{"formula": "ErS2Tl", "sg": "R-3m", "case": "p-type carriers", "xc": "r2SCAN+SOC", "highest power factor over relaxation time (300 K) [×10¹⁰ W/(m K² s)]": 3.0, "highest power factor over relaxation time (600 K) [×10¹⁰ W/(m K² s)]": 8.2, "highest power factor over relaxation time (900 K) [×10¹⁰ W/(m K² s)]": 15}
{"formula": "K2PdS2", "sg": "Immm", "case": "at 300 K", "xc": "r2SCAN", "median speed (heat carriers along the best direction) [km/s]": 2.2, "median lifetime (heat carriers along the best direction) [ps]": 4.9}
{"formula": "Cl4Cs2I2Pd", "sg": "I4/mmm", "case": "conduction electrons", "xc": "HSE06+SOC", "Seebeck coefficient at 900 K (doping 1e+18 per cm³) [μV/K]": -646, "Seebeck coefficient at 900 K (doping 1e+19 per cm³) [μV/K]": -449, "Seebeck coefficient at 900 K (doping 1e+20 per cm³) [μV/K]": -256, "Seebeck coefficient at 900 K (doping 1e+21 per cm³) [μV/K]": -76}
{"formula": "CaO9V4", "sg": "P4/n", "case": "at a temperature of 300 K", "xc": "r2SCAN+U", "median speed (heat carriers along the worst direction) [km/s]": 2.0, "median lifetime (heat carriers along the worst direction) [ps]": 11}
{"formula": "AgAlCd2Te4", "sg": "I-42m", "case": "p-type carriers", "xc": "HSE06+SOC", "Seebeck coefficient at 300 K (doping 1e+18 per cm³) [μV/K]": 464, "Seebeck coefficient at 300 K (doping 1e+19 per cm³) [μV/K]": 276, "Seebeck coefficient at 300 K (doping 1e+20 per cm³) [μV/K]": 120, "Seebeck coefficient at 300 K (doping 1e+21 per cm³) [μV/K]": 36}
{"formula": "Ag2F6Ir", "sg": "P4_2/mnm", "xc": "r2SCAN", "remark": "has imaginary modes; without LO-TO splitting", "highest zone-center phonon [cm⁻¹]": 570}
{"formula": "O6PdSrW", "sg": "P312", "case": "at a temperature of 600 K", "xc": "r2SCAN", "cubic forces at classical thermal displacements percent of harmonic": 23, "four phonon percent of heat carrying phonons scattering": 10, "tunnelling percent of conductivity": 15}
{"formula": "Ga2LiPt", "sg": "Fm-3m", "xc": "PBEsol+SOC", "superconducting gap [meV]": 0.066, "London penetration depth [nm]": 36, "coherence length [nm]": 2200, "Sommerfeld coefficient with phonon enhancement [mJ/(K² mol of formula units)]": 3.1, "states of both spins at Fermi level [per eV per atom]": 0.23, "plasma energy [eV]": 6.6}
{"formula": "GeIn3O6", "sg": "Cmc2_1", "xc": "r2SCAN", "remark": "without LO-TO splitting", "highest zone-center phonon [cm⁻¹]": 699}
{"formula": "chalcopyrite ZnGeSb2", "sg": "I-42d", "case": "at 300 K", "xc": "r2SCAN+rVV10", "lattice thermal conductivity (a) [W/(m K)]": 17, "lattice thermal conductivity (b) [W/(m K)]": 17, "lattice thermal conductivity (c) [W/(m K)]": 16}
{"formula": "SnTe4Zn2", "sg": "P-42m", "case": "at a temperature of 300 K", "xc": "r2SCAN+rVV10", "lattice thermal conductivity (a) [W/(m K)]": 4.6, "lattice thermal conductivity (b) [W/(m K)]": 4.6, "lattice thermal conductivity (c) [W/(m K)]": 5.3}
{"formula": "OSn", "sg": "Cmce", "case": "conduction electrons", "xc": "HSE06+SOC", "Seebeck coefficient at 900 K (doping 1e+18 per cm³) [μV/K]": -626, "Seebeck coefficient at 900 K (doping 1e+19 per cm³) [μV/K]": -429, "Seebeck coefficient at 900 K (doping 1e+20 per cm³) [μV/K]": -237, "Seebeck coefficient at 900 K (doping 1e+21 per cm³) [μV/K]": -91}
{"formula": "GeN2Zn", "sg": "P2_1/c", "case": "at a temperature of 600 K", "xc": "r2SCAN", "frequency below which heat is carried in 100 nm grains (50%) [cm-1]": 89, "frequency below which heat is carried in 100 nm grains (90%) [cm-1]": 199}
{"formula": "NaGe2VO6", "sg": "C2/c", "case": "at 300 K", "xc": "r2SCAN+U", "frequency below which heat is carried in 100 nm grains (50%) [cm-1]": 90, "frequency below which heat is carried in 100 nm grains (90%) [cm-1]": 238}
{"formula": "Cd3SeTe2", "sg": "Cc", "case": "p-type carriers", "xc": "r2SCAN+SOC", "remark": "The undoped crystal's own electrons and holes change the coefficient by 10 μV/K or more up to 10¹⁸ per cm³ at 900 K, and the second set's often at heavier doping and lower temperature too. Those values hang on the gap, and on giving electrons and holes the same relaxation time. r2SCAN usually makes a gap too narrow. HSE06 gives these bands a gap of 1.23 eV", "Seebeck coefficient at 600 K (doping 1e+18 per cm³) [μV/K]": 582, "Seebeck coefficient at 600 K (doping 1e+19 per cm³) [μV/K]": 386, "Seebeck coefficient at 600 K (doping 1e+20 per cm³) [μV/K]": 201, "Seebeck coefficient at 600 K (doping 1e+21 per cm³) [μV/K]": 69}
{"formula": "CrNO", "sg": "C2/m", "xc": "r2SCAN", "remark": "without LO-TO splitting", "highest zone-center phonon [cm⁻¹]": 1150}
{"formula": "BLaO3", "sg": "Pnma", "xc": "r2SCAN", "strongest infrared line [cm-1]": 1268, "strongest infrared line's intensity [km/mol]": 1193, "total infrared intensity [km/mol]": 4113, "highest polar longitudinal frequency [cm-1]": 1389}
{"formula": "BaMgO7Si2Sr", "sg": "P2_1", "xc": "r2SCAN", "elastic constant (C11) [GPa]": 139, "elastic constant (C12) [GPa]": 59.3, "elastic constant (C13) [GPa]": 62.1, "elastic constant (C22) [GPa]": 152, "elastic constant (C23) [GPa]": 69.9, "elastic constant (C33) [GPa]": 158}
{"formula": "SZn", "sg": "P3m1", "xc": "r2SCAN", "thermal expansion at 300 K (a) [ppm/K]": 7.6, "thermal expansion at 300 K (b) [ppm/K]": 7.6, "thermal expansion at 300 K (c) [ppm/K]": 7.0, "measured": "SZn (P63mc): linear thermal expansion coefficient 4.59 10⁻⁶/K (along c, 300 K, handbook value); SZn (hexagonal, P63mc): linear thermal expansion coefficient 6.5 10⁻⁶/K (in the basal plane)"}
{"formula": "BiFO4S", "sg": "C2/m", "case": "conduction electrons", "xc": "HSE06+SOC", "highest power factor over relaxation time (300 K) [×10¹⁰ W/(m K² s)]": 9.7, "highest power factor over relaxation time (600 K) [×10¹⁰ W/(m K² s)]": 21, "highest power factor over relaxation time (900 K) [×10¹⁰ W/(m K² s)]": 32}
{"formula": "Ca2GePd3", "sg": "R-3m", "case": "XPS Ca 2p3/2 signal", "xc": "HSE06", "binding energy from the Fermi level [eV]": 345.28}
{"formula": "LiRh2Si2", "sg": "P4/mbm", "xc": "r2SCAN+SOC", "remark": "The undoped crystal's own electrons and holes change the coefficient by 10 μV/K or more up to 10²¹ per cm³ at 300 K, up to 10²¹ at 600 K and up to 10²¹ at 900 K, and the second set's often at heavier doping and lower temperature too. Those values hang on the overlap, and on giving electrons and holes the same relaxation time. HSE06 gives these bands no gap", "undoped Seebeck coefficient with scattering by density of states (300 K) [μV/K]": -1, "undoped Seebeck coefficient with scattering by density of states (600 K) [μV/K]": 3, "undoped Seebeck coefficient with scattering by density of states (900 K) [μV/K]": 6}
{"formula": "N3Sr2Ta", "sg": "Cmc2_1", "xc": "r2SCAN", "elastic constant (C44) [GPa]": 54.9, "elastic constant (C55) [GPa]": 47.2, "elastic constant (C66) [GPa]": 19.2}
{"formula": "BiCa2O6Sc", "sg": "P2_1/c", "xc": "r2SCAN", "electron Frohlich coupling": 2.33, "electron polaron binding [meV]": 153, "electron polaron mass [m_e]": 1.2, "mean longitudinal polar phonon [meV]": 64}
{"formula": "Mg4Nb2O9", "sg": "P-3c1", "case": "XPS Mg 2p signal, reference: magnesium, in space group 194", "xc": "r2SCAN", "binding energy from the valence band top [eV]": 47.65, "binding energy shift [eV]": -1.85, "initial state part of the shift [eV]": -4.00, "screening part of the shift [eV]": 2.15}
{"formula": "O4Sc2Zn", "sg": "Fd-3m", "xc": "r2SCAN", "mean longitudinal polar phonon [meV]": 79}
{"formula": "BaMnIrO6", "sg": "P312", "xc": "r2SCAN+U and HSE06", "electronic permittivity": 5.74, "ionic permittivity": 9.52, "refractive index": 2.40, "birefringence": 0.694, "reflectance below the gap": 0.169, "electronic polarisability [Å³ per formula unit]": 19.0}
{"formula": "corkite (Fe3H6O14PPbS)", "xc": "r2SCAN+U", "remark": "without LO-TO splitting", "highest zone-center phonon [cm⁻¹]": 3540}
{"formula": "CdMg3Te4", "sg": "P-43m", "case": "XPS Mg 2p3/2 signal", "xc": "HSE06", "binding energy from the valence band top [eV]": 49.38}
{"formula": "Ca2O8P2Sr", "sg": "R-3m", "xc": "r2SCAN", "remark": "has imaginary modes; without LO-TO splitting", "highest zone-center phonon [cm⁻¹]": 1061}
{"formula": "Dy5Ni2Sb", "sg": "I4/mcm", "xc": "r2SCAN", "highest phonon frequency [cm-1]": 157, "mean phonon frequency [cm-1]": 97, "Debye temperature of the mean phonon frequency [K]": 186, "widest phonon gap [cm-1]": 0, "zero point energy [meV/atom]": 18.1, "isochoric specific heat at 298 K [J/(g K)]": 0.186}
{"formula": "MnSeTe4Zn4", "sg": "I-4", "xc": "r2SCAN+rVV10 and PBEsol+U", "largest shear thickness coupling k2 [%]": 0.0, "largest clamped film e31f [C/m²]": 0.04, "largest harvesting figure [GPa]": 0.01}